{"compound": "rock-salt TiN", "space_group": "Fm-3m", "system": "-0.8% uniaxial strain along [111]", "method": "DFT (PBE)", "mean atomic volume [Å³/atom]": 9.5, "observed": "unstrained TiN (Fm-3m): volume = 9.51 Å³/atom (diffraction)"}